DFT results

Bi2Se3 (P-3m1) | r2SCAN+D3(BJ) | calculated direct gap Eg,dir: 0.765 eV [measured: Bi2Se3 (tetradymite, R-3m): band gap 0.27 eV (298 K)]
Ga2SeTe2 (Cc), -1.5% biaxial strain in the (010) plane, other dimensions held | sX-LDA | calculated direct gap Eg,dir: 1.586 eV [measured: unstrained Ga2SeTe2 (defect zincblende, vacancies without long-range order, F-43m): band gap 1.27 eV (optical transmission and reflectance)]
Be2PN3 (Cmc2_1), at 10 GPa | HSE06 | calculated direct gap Eg,dir: 6.489 eV
Pb2Hg2Se3Te (P3m1) | N12-SX | calculated direct gap Eg,dir: 0.857 eV | hole effective mass (harmonic mean over directions): 0.588 mₑ